crystal & symmetry & case & theory & work function [eV] & experiment \\
\hline
Y2C electride & R-3m & (10-17) surface & r2SCAN+D4 & 2.9 & Y2C (R-3m): work function 2.9 eV (polycrystal, photoelectron spectroscopy) \\